Computed values

r2SCAN predicts that the (110) surface of O4SiZr in I41/amd (4.7 Å thick) has a valence band maximum below the vacuum level of 8.09 eV.

PBE predicts that the (11-20) surface of Cd2IP in P3m1 (10.9 Å thick) has a valence band maximum below the vacuum level of 4.93 eV.

HSE06 gives the (11-20) surface of Al4AsGaP4 in R3m (7.8 Å thick) a valence band maximum below the vacuum level of 6.06 eV.

PBEsol gives the (010) surface of CGe3Si3Sn in Cm (3.8 Å thick) a valence band maximum below the vacuum level of 4.95 eV.

PBE+D3(BJ) gives the (11-20) surface of Cd3SSeTe in P3m1 (8.8 Å film) a valence band maximum below the vacuum level of 5.61 eV.

PBEsol gives the (100) surface of GeO4Si in P-421m (8.6 Å thick) a valence band maximum below the vacuum level of 8.42 eV.

RPBE predicts that the (11-20) surface of AlAsBSb in R3m (7.7 Å thick) has a valence band maximum below the vacuum level of 4.87 eV.

HSE06 predicts that an atomically thin sheet of Al3GaSSeTe2 (remark: doubtful) has a valence band maximum below the vacuum level of 5.46 eV.

vdW-DF gives an atomically thin sheet of AlO3Sc in P3m1 (thickness 1 layer) (remark: doubtful) a valence band maximum below the vacuum level of 8.83 eV.

PBE+D3(BJ) gives an atomically thin sheet of PtS2Se2Sn in Pm (2 monolayers) (remark: doubtful) a valence band maximum below the vacuum level of 5.24 eV.

PBE+D3(BJ) predicts that an atomically thin sheet of GaS in R-3m (2 monolayers) has a valence band maximum below the vacuum level of 5.95 eV. In the lab, GaS (P63/mmc) shows an ionisation energy of 6.5 eV.

HSE06 predicts that the (100) surface of NiO6Sr2W in I4/m (11.2 Å thick) (remark: not the ground state) has a valence band maximum below the vacuum level of 6.28 eV.

LDA gives an atomically thin sheet of CdI2-type PtSe2 (2 monolayers) a valence band maximum below the vacuum level of 4.96 eV.

PBEsol+D3 predicts that an atomically thin sheet of In2MgSe4 in R-3m (2 monolayers) has a valence band maximum below the vacuum level of 5.27 eV.

rev-vdW-DF2 predicts that an atomically thin sheet of GeS2Sn in P21/m (2 monolayers) has a valence band maximum below the vacuum level of 4.95 eV.

PBE gives a sheet of PbSe a valence band maximum below the vacuum level of 4.32 eV.

PBE+D3(BJ) gives an atomically thin sheet of BiInSe2Te in R3m (thickness 1 layer) (remark: doubtful) a valence band maximum below the vacuum level of 5.70 eV.

PBE gives the (110) surface of GePtZr in F-43m (4.3 Å thick) a valence band maximum below the vacuum level of 4.00 eV.

HSE06@PBE predicts that an atomically thin sheet of MoSeTe in P63mc (2 monolayers) (remark: doubtful) has a valence band maximum below the vacuum level of 4.32 eV.

PBE gives the (11-20) surface of CuPt-ordered AsGa2P in R3m (3.9 Å thick) a valence band maximum below the vacuum level of 5.49 eV.

r2SCAN gives the (001) surface of RuTe2 in Pa-3 (12.8 Å thick) a valence band maximum below the vacuum level of 5.04 eV.

PBEsol predicts that the (100) surface of HfO4Ti in Pmn21 (7.8 Å thick) has a valence band maximum below the vacuum level of 7.40 eV.

PBE gives the (100) surface of Ge5Si in Imm2 (H-terminated 4.0 Å slab) a valence band maximum below the vacuum level of 4.91 eV.

WC gives the (11-20) surface of Al2PSb in R3m (8.2 Å film) a valence band maximum below the vacuum level of 5.24 eV.

HSE06 predicts that an atomically thin sheet of 2H-S2W in P63/mmc (2 monolayers) has a valence band maximum below the vacuum level of 5.77 eV. Experiment gives S2W (R3m) an ionisation energy of 5.74 eV (film, 1 layer).

RPBE predicts that the (0001) surface of alpha-quartz O2Si (7.3 Å thick) has a valence band maximum below the vacuum level of 8.38 eV. In the lab, O2Si (amorphous) shows an ionisation energy of 9.4 eV.

PBEsol predicts that the (10-10) surface of AlN (8.1 Å thick) has a valence band maximum below the vacuum level of 5.71 eV. Measurements on AlN (P63mc) find an ionisation energy of 9.5 eV (air-exposed epitaxial film, unchanged after sputter and anneal, synchrotron ARUPS).

PBE+D3(BJ) gives a sheet of Sn5S9Se in Cm (2 layers) (remark: doubtful) a valence band maximum below the vacuum level of 6.40 eV.

LDA predicts that an atomically thin sheet of BN in P-6m2 (3 monolayers) has a valence band maximum below the vacuum level of 6.07 eV.

r2SCAN+D3(BJ) gives a sheet of HfS3 in P21/m (2 layers) a valence band maximum below the vacuum level of 6.20 eV.

HSE06@PBE gives the (110) surface of GeO4Sn in I41md (4.7 Å thick) a valence band maximum below the vacuum level of 9.53 eV.

PBE predicts that an atomically thin sheet of Cl6FeSc has a valence band maximum below the vacuum level of 7.47 eV.